Calculated properties

1. rock salt AgCl (Fm-3m), +1% (001) biaxial strain: GFN1-xTB (tight binding) computed bandgap 1.8 eV; vs observed: unstrained AgCl (Fm-3m): band gap = 3.2 eV (indirect)
2. MnCo7 (P4/mmm): PBEsol cell volume per atom 10 Å3/atom
3. Ga3AlP4 (Pmm2), -2% uniaxial strain along [001]: PET-OMat-S (machine-learned potential) cell volume per atom 21 Å3/atom
4. Ag$_5$NiSn$_2$ (Pm): rSCAN computed bandgap 0.0 eV
5. KF (Fm-3m), +1% uniaxial strain along [001]: PET-OMAD-S+D3(BJ) (machine-learned potential) strain energy 0.413 meV atom⁻¹, σ (uniaxial, tension positive) 0.722 GPa
6. Zr$_3$Cu$_2$Zn (Fd-3m), pressure: 9 GPa: PBEsol computed bandgap 0.0 eV
7. Nb2VN3 (C2/m), +3% biaxial strain in the (001) plane, other dimensions held: PBEsol electronic DOS in a window of about ±0.4 eV centered on the Fermi energy 0.327 states/eV per atom, strain energy 40.47 meV atom⁻¹, ⟨σ$_∥$⟩ (tension positive) 20.85 GPa
8. LaFeO$_3$ (R-3c): PBEsol density ρ 7.202 g cm⁻³, average nearest-neighbor distance ⟨d$_{NN}$⟩ 2.035 Å, a-axis lattice constant 5.443 Å, length of lattice vector c 13.09 Å, avg. NN distance at the Fe site (6 neighbors) 1.932 Å; vs observed: LaFeO3 (orthorhombic perovskite, Pbnm setting, Pnma): density = 6.656 g/cm³ (X-ray density)
9. NbW$_3$S$_8$ (P-6m2), -2% (0001) biaxial strain: PBE+D3(BJ) a-axis lattice constant 3.124 Å, length of lattice vector c 24.22 Å, density ρ 7.305 g cm⁻³, average nearest-neighbor distance ⟨d$_{NN}$⟩ 2.408 Å, shortest bond length from Nb to its first coordination sphere 2.430 Å, maximum first-shell Nb–neighbour separation r$_{max}$ 2.430 Å
10. Zr$_2$CoAuSn$_2$ (R3m): MACE-MPA-0 (machine-learned potential) wavenumber of the lowest-lying optical phonon at the Brillouin zone centre (negative if imaginary) 84.12 1/cm
11. ordered KTa$_{0.5}$Nb$_{0.5}$O$_3$ (R3m), -1.5% (11-20) biaxial strain: r2SCAN computed minimum direct band gap 2.444 eV
12. Co$_3$Cu$_2$ (P3m1): PBE electronic DOS in a window of about ±0.2 eV centered on the Fermi energy 0.831 states/eV per atom, degree of spin polarisation around E$_F$ -59.86 %, maximum site-projected spin moment 1.633 μ_B
13. Au2GeS3 (Fdd2): PBEsol cell volume per atom 21 Å3/atom
14. ζ′-Au$_5$Sn: PBE cell volume per atom 19 Å3/atom; vs observed: volume = 17.88 Å³/atom (diffraction)
15. CuSn3O4 (P4mm), +0.5% biaxial strain in the (001) plane: rev-vdW-DF2 electronic DOS in a window of about ±0.2 eV centered on the Fermi energy 0.220 states/eV per atom, strain energy 0.414 meV atom⁻¹, ⟨σ$_∥$⟩ (tension positive) 0.932 GPa
16. Ni3TeO6 (R3), -2% biaxial strain in the (0001) plane: PBEsol a-axis lattice constant 4.967 Å, length of lattice vector c 14.05 Å, density ρ 6.633 g cm⁻³, average nearest-neighbor distance ⟨d$_{NN}$⟩ 1.970 Å, shortest bond length from Ni to its first coordination sphere 1.973 Å, maximum first-shell Ni–neighbour separation r$_{max}$ 2.114 Å; vs observed: unstrained Ni3TeO6 (R3): a = 5.109, c = 13.767 Å (292 K, diffraction)
17. Mg$_5$ZnS$_6$ (P4/mmm): PBEsol density ρ 3.068 g cm⁻³, average nearest-neighbor distance ⟨d$_{NN}$⟩ 2.553 Å, a-axis lattice constant 3.644 Å, length of lattice vector c 15.46 Å, avg. NN distance at the S site (6 neighbors) 2.577 Å
18. ordered Ge$_{0.5}$Sn$_{1.5}$SiN$_4$ (C2), -1.5% (001) biaxial strain: SevenNet-l3i5 (machine-learned potential) strain energy 5.137 meV atom⁻¹, ⟨σ$_∥$⟩ (tension positive) -4.307 GPa
19. PtAu (Pm-3m): r2SCAN electronic DOS in a window of about ±0.2 eV centered on the Fermi energy 0.767 states/eV per atom, average Fermi velocity 4.577 10⁵ m/s, G$_H$ 28.25 GPa, polycrystalline Young's modulus (Hill) 80.99 GPa, energy relative to the CuPt-type phase 100.7 meV atom⁻¹, Poisson's ratio ν$_H$ in the Hill approximation 0.433
20. SrLaGaO$_4$ (I4mm), +0.5% (110) biaxial strain: PBEsol cell volume per atom 13 Å3/atom
21. ordered Sn$_{0.5}$Ge$_{0.5}$O$_2$ (Pmn2$_1$), -0.8% (001) biaxial strain: PBE maximum first-shell Sn–neighbour separation r$_{max}$ 2.105 Å, strain component in the direction normal to (001) 0.936 %
22. wurtzite CdTe (P63mc), started as Cmc21: MACE-MPA-0 (machine-learned potential) ΔE$_f$ -0.5 eV per atom; vs observed: CdTe (β, F-43m): formation enthalpy = -100 kJ/mol
23. Li$_2$Co$_3$Ni$_3$C$_2$ (P-4m2): RPBE cell volume per atom 11 Å3/atom
24. AgTlI$_2$ (I4/mcm): PBEsol a-axis lattice constant 8.206 Å, length of lattice vector c 7.574 Å, density ρ 7.372 g cm⁻³, average nearest-neighbor distance ⟨d$_{NN}$⟩ 3.009 Å, shortest bond length from I to its first coordination sphere 2.826 Å, maximum first-shell I–neighbour separation r$_{max}$ 2.826 Å; vs observed: a = 8.35, c = 7.66 Å (300 K, X-ray diffraction)